DFT results

At the r2SCAN meta-GGA level, tetragonal Bi1 Ga2 S4 (space group P4/nnc) shows a net magnetic moment of 0.00 μB per atom.
According to r2SCAN meta-GGA, lanarkite (Pb2O(SO4)) has a net magnetic moment of 0.00 μB per atom.
At the rev-vdW-DF2 level, ZrW2O8 (space group P-3m1) shows a net magnetic moment of 0.00 μB per atom.
At the HSE06 hybrid DFT level, rhombohedral Ge2 Mn1 O6 Zn1 (space group R3) shows a net magnetic moment of 0.00 μB per atom.
According to r2SCAN+rVV10, Hf2Sb3Te (space group Pnnm) has a net magnetic moment of 0.00 μB per atom.
According to r2SCAN meta-GGA, Co2FeGe (space group P4/mmm) has a net magnetic moment of 1.47 μB per atom. As measured, Co2FeGe (Fm-3m) has a saturation moment per atom of 1.525 μB (polycrystal, magnetometry).
According to HSE06 hybrid DFT, monoclinic Ba2 Cl1 F7 Zn2 (space group P2_1/m) has a net magnetic moment of 0.00 μB per atom.
According to r2SCAN+rVV10, cubic Os3 Pa1 (space group Pm-3m) has a net magnetic moment of 0.00 μB per atom.
At the r2SCANh level, orthorhombic Hf1 S4 Sr2 (space group Pbam) shows a net magnetic moment of 0.00 μB per atom.
At the r2SCAN meta-GGA level, In7Ga24VN32 (space group P-43m) (remark: the magnetic order is undecided) shows a net magnetic moment of 0.03 μB per atom.
According to r2SCAN+rVV10, KAu6In4 (space group P-6m2) has a net magnetic moment of 0.00 μB per atom.
At the r2SCAN meta-GGA level, tetragonal Ca1 O2 Sr1 (space group I4_1/amd) shows a net magnetic moment of 0.00 μB per atom.
At the r2SCAN meta-GGA level, monoclinic Cd1 Ga24 N24 O24 Zn23 (space group Cm) shows a net magnetic moment of 0.00 μB per atom.
According to r2SCAN+rVV10, orthorhombic F2 O2 W1 (space group Pmc2_1) has a net magnetic moment of 0.00 μB per atom.
According to r2SCAN meta-GGA, cubic Pt7 Rh1 (space group Fm-3m) has a net magnetic moment of 0.42 μB per atom.
According to HSE06 hybrid DFT, triclinic Ag16 B8 Ga8 S1 Se31 (space group P1) has a net magnetic moment of 0.00 μB per atom.
According to HSE06 hybrid DFT, monoclinic Mo1 O7 Te2 (space group P2_1/c) has a net magnetic moment of 0.00 μB per atom.
At the r2SCAN+rVV10 level, monoclinic In2 K2 Te3 (space group C2/m) shows a net magnetic moment of 0.00 μB per atom.
According to r2SCAN meta-GGA, orthorhombic O5 Sc2 Sr2 (space group Pbam) has a net magnetic moment of 0.00 μB per atom.
At the r2SCAN+rVV10 level, Y2MgSe4 (space group Fd-3m) shows a net magnetic moment of 0.00 μB per atom.
According to r2SCAN+rVV10, triclinic S5 Sb1 Se1 (space group P1) has a net magnetic moment of 0.00 μB per atom.
According to r2SCAN meta-GGA, rock-salt NaF (space group Fm-3m) has a net magnetic moment of 0.00 μB per atom.
At the r2SCAN meta-GGA level, tetragonal Al3 Ba1 Si1 (space group I4mm) shows a net magnetic moment of 0.00 μB per atom.
According to HSEsol, tetragonal Br40 Hg7 Pb1 Tl24 (space group I-4m2) has a net magnetic moment of 0.00 μB per atom.
According to r2SCAN+rVV10, triclinic Hf1 In31 S32 Te16 (space group P1) (remark: the magnetic order is undecided) has a net magnetic moment of 0.01 μB per atom.
At the r2SCAN+rVV10 level, Ba3Hg3Bi4 (space group I-43d) shows a net magnetic moment of 0.00 μB per atom.
According to r2SCAN meta-GGA, kyawthuite (BiSbO4) has a net magnetic moment of 0.00 μB per atom.
At the r2SCAN meta-GGA level, Ni3Al13 (space group R3c) shows a net magnetic moment of 0.00 μB per atom.
According to r2SCAN+U, trigonal Al1 Ca24 Co5 O36 (space group P-3) (remark: the magnetic order is undecided) has a net magnetic moment of 0.09 μB per atom.
At the r2SCAN meta-GGA level, orthorhombic Ge4 Ni4 Sc3 (space group Immm) shows a net magnetic moment of 0.00 μB per atom.
At the r2SCAN meta-GGA level, orthorhombic Ir5 Rh1 (space group Cmmm) shows a net magnetic moment of 0.00 μB per atom.
At the r2SCAN meta-GGA level, monoclinic Cd1 Cu2 S3 Sn1 Te1 (space group Cm) shows a net magnetic moment of 0.00 μB per atom.